Calculated properties

Calculations on mercuric telluride (HgTe) in #216 with MACE-MPA-0 (machine-learned potential) (remark: without LO-TO splitting) yield a highest phonon wavenumber at q = 0 (without LO–TO splitting) of 96 cm-1. When HgTe (zinc blende, F-43m) is measured, the highest zone-centre phonon is 116 cm⁻¹ (film, 1.5 K, resonant Raman scattering).
Calculations on Al3 In1 P3 Sb1 in #160 with GFN1-xTB (tight binding) (remark: without LO-TO splitting) yield a highest phonon wavenumber at q = 0 (without LO–TO splitting) of 455 cm-1.
Calculations on Co4MnFe3 intermetallic in #229 with r²SCAN+rVV10 yield a DOS near E_F (about ±0.4 eV) of 0.230 states/eV per atom, a spin polarisation in the vicinity of the Fermi level of 27.03 % and a largest single-site spin moment (m_max) of 3.344 μB.
With HSE, we obtain for PbCdSe2 (lead cadmium selenide) in #166 (under uniaxial strain of +2% in the [0001] direction, other dimensions fixed) a computed E_gap of 1.02 eV.
With r²SCAN+D3(BJ), we obtain for C4 F12 P2 in #2 (pressure: 0.5 GPa) a volume per atom of 12.8 Å³/atom.
With HSE12s, we obtain for Hf2 S3 Sn2 Te5 in #1 (remark: doubtful: it includes the strain energy of another functional's geometry) an enthalpy of mixing ΔH_mix from the C2/m end members HfSnS4 and HfSnTe4 of 3.413 meV/atom.
With HSE, we obtain for Be2HgZnSe4 in Cm a volume per atom of 21.4 Å³/atom.
Calculations on LaAg4Si2 (lanthanum silver silicide) in #139 with PET-OMat-S (machine-learned potential) (remark: without LO-TO splitting) yield a highest phonon wavenumber at q = 0 (without LO–TO splitting) of 189 cm-1.
Calculations on Pd2In2Sn in P-3m1 with PET-MAD-S 1.6 (machine-learned potential) yield a B_0 of 82 GPa.
Calculations on BaAu2Ga2 intermetallic in #139 (+2.25% strain applied along the [001] axis) with GGA-PBEsol yield a volume per atom of 22.5 Å³/atom.
Calculations on NiAlSb in F-43m with GGA-PBEsol yield a DOS near E_F (about ±0.2 eV) of 0.286 states/eV per atom, an average Fermi velocity of 6.929 10⁵ m/s, a Hill-averaged shear modulus G_H of 48.06 GPa, a modulus of elasticity (Hill average) of 126.4 GPa, an elastic constant C11 of 174.8 GPa and an elastic constant C12 of 83.21 GPa.
With r²SCAN, we obtain for NiCu5 in P-6m2 a ρ_0 × λ (∥ c) of 11.17 10⁻¹⁶ Ω m².